Computed values

| Compound | Symmetry | Case | Functional | Remark | Result | experiment |
|---|---|---|---|---|---|---|
| PdCrO<sub>2</sub> | R-3m | - | r2SCAN+DMFT at 600 K, paramagnetic, with an assumed rate for phonons | with mostly assumed scattering | electrical resistivity at 600 K from dynamical mean-field theory 68 μΩ-cm; Seebeck coefficient S at T = 600 K from dynamical mean-field theory 18.1 μV K⁻¹ | - |
| ZnSnAsP | I212121 | - | r2SCAN+rVV10 | - | r2SCAN-BTE κ<sub>l</sub> ∥ a at 300 K 24.44 W/mK; κ<sub>L</sub> along b at 300 K (r2SCAN, phonon BTE) 25.98 W/mK; c-axis lattice thermal conductivity at 300 K from the Boltzmann transport equation with r2SCAN 23.39 W/mK; phonon mean-free-path at a normalised accumulated thermal conductivity of 0.5 at 300 K (Peierls–Boltzmann equation, r²SCAN) 719.7 nm; isotopically pure average lattice thermal conductivity at 300 K (r2SCAN, BTE) 25.46 W/mK; four-phonon scattering fraction for heat-carrying modes at 300 K from the Boltzmann transport equation with r2SCAN 12.0 % | ZnSnAsP (alloy, I-42d): thermal conductivity = 2.3 W/(m K) (300 K, flash thermal diffusivity) |
| BaGdZn<sub>2</sub>Ge<sub>2</sub> | P6<sub>3</sub>/mmc | - | DFT-r2SCAN | - | shear modulus of elasticity 45 GPa; Young's modulus 110 GPa | - |
| tetragonal Mn<sub>2</sub>Sb | P4/nmm | - | DFT-r2SCAN | - | density 6.77 g cm⁻³; decomposition energy (negative if stable) -1 meV atom⁻¹; crystal binding energy relative to isolated atoms 3.16 eV atom⁻¹; density of states at the Fermi energy 0.51 per eV per atom | density = 7 g/cm³ |
| K2Zn3SiAs4 | C222 | - | DFT-r2SCAN | - | V/N 23 Å3/atom | - |
| TaRh<sub>6</sub>In<sub>5</sub> | P-3m1 | - | DFT-r2SCAN | - | enthalpy of formation -0.5 eV atom⁻¹ | - |
| MoTeSe | P-3m1 | - | G0W0@r2SCAN | - | G0W0 onset of fast impact ionisation for electrons 3.04 eV; calculated G₀W₀ bandgap E<sub>g</sub> entering the impact ionisation rates 0.86 eV; G0W0 onset energy for rapid impact ionization by hot holes 3.6 eV; G0W0 electron lifetime at 15 eV above the CBM 0.51 fs | - |
| LiInSnO<sub>4</sub> | Imma | - | DFT-HSE06 | - | calculated E<sub>gap</sub> 3.9 eV | - |
| LaScTeO6 | P-31c | - | Boltzmann equation in r2SCAN | - | r2SCAN BTE coherent share of κ<sub>lat</sub> at 300 K 5.25 %; ratio of maximum to minimum directional lattice thermal conductivity at 300 K from the Boltzmann transport equation with the r2SCAN functional 1.19; smallest principal value of the lattice thermal conductivity tensor at 300 K from the Boltzmann transport equation with r²SCAN 5.14 W/mK; ⟨Γ/ω⟩ (phonon BTE, r2SCAN, 300 K) 1.39 %; orientation-averaged phonon thermal conductivity at 300 K from r²SCAN Boltzmann transport calculations 5.81 W/mK; direction-averaged κ<sub>L</sub> (r2SCAN, 300 K, 20 nm grains) 2.87 W/mK | - |
| ordered ZnTe<sub>0.8</sub>Se<sub>0.2</sub>(100) surface | Imm2 | - | r2SCAN+rVV10 | - | VBM depth below vacuum 5.5 eV | - |
| CuAu-ordered In<sub>0.5</sub>Al<sub>0.5</sub>As | - | - | a calculation of effective masses (r2SCAN on HSE06's structure, without spin-orbit coupling) | - | DOS effective mass of electrons m<sub>de</sub> 0.09 m0; DOS effective mass m<sub>d</sub>* for holes 0.95 m0; average effective mass of holes 0.41 m0; smallest vertical gap to the next band up among states near the conduction band edge 0.76 eV; minimum directional electron effective mass 0.08 m0; effective electron mass m<sub>n</sub>* in the direction of largest mass 0.14 m0 | - |
| samarium nickel arsenide SmNi2As2 | P4/nmm, tetragonal | - | DFT-r2SCAN | 4f moments left out | magnetic moment per atom 0.0 μB/atom | - |
| MnMoN2 | P63/mmc | - | DFT-r2SCAN | - | B<sub>0</sub> 261 GPa | - |
| Ca2Ge7O16 | P-4b2 | - | HSE06, of the electrons alone, at long wavelengths | - | Δn 0.001; refractive index n 1.776 | - |
| VCrB2 | Amm2 | - | DFT-r2SCAN | - | B<sub>0</sub> 303 GPa | - |
| AlGeO<sub>3</sub> | P-31m | - | DFT-HSE06 | - | calculated minimum direct energy gap 4.99 eV; bandgap calculated with spin–orbit coupling (SOC) 4.99 eV | - |
| NbMo<sub>4</sub> | R-3m | - | DFT-r2SCAN | - | V/N 16 Å3/atom | - |
| Ta<sub>2</sub>O<sub>5</sub> | Pmmn | - | DD-r2SCANH with spin-orbit coupling | - | calculated E<sub>gap</sub> 4.7 eV | Ta2O5 (phase not stated): band gap = 3.9 eV |
| Th<sub>2</sub>Hg<sub>3</sub>Sn<sub>3</sub>(111) surface | Pmmm | - | DFT-r2SCAN | - | surface energy per unit area 0.8 J/m^2 | - |
| Zn<sub>3</sub>BeS<sub>4</sub> | R3m | temperature: 600, carriers: electrons, doping: 19 | AMSET, without screening, in r2SCAN with spin-orbit coupling | - | AMSET electron drift mobility at T = 600 K 62 cm²/(V s); Seebeck coefficient calculated with AMSET at 600 K and an electron concentration of 10¹⁹ cm⁻³ -243 μV K⁻¹; n-type PF_max at 600 K calculated with AMSET 11.0 μW/(cm K²) | - |
| ZnGaAsS | R3m | - | r2SCAN+rVV10 | - | V/N 21 Å3/atom | - |
| monoclinic Pr<sub>2</sub>Ti<sub>2</sub>O<sub>7</sub> | - | - | DFT-r2SCAN | - | r2SCAN Boltzmann-transport lattice thermal conductivity κ<sub>l</sub> along the best-conducting direction at 300 K 3.23 W/mK | - |
| CdAlSbTe(11-20) surface | R3m | - | r2SCAN+rVV10 | - | VBM depth below vacuum 5.3 eV | - |
| Sr3Al2O6 | I4/mmm | - | HSE06 with independent particles | - | Abbe number from the HSE06 band structure 48.0; electronic dielectric constant ε<sub>∞</sub> (HSE06, IPA) 3.18; α at 193 nm based on the HSE06 electronic structure 12.71 per μm | - |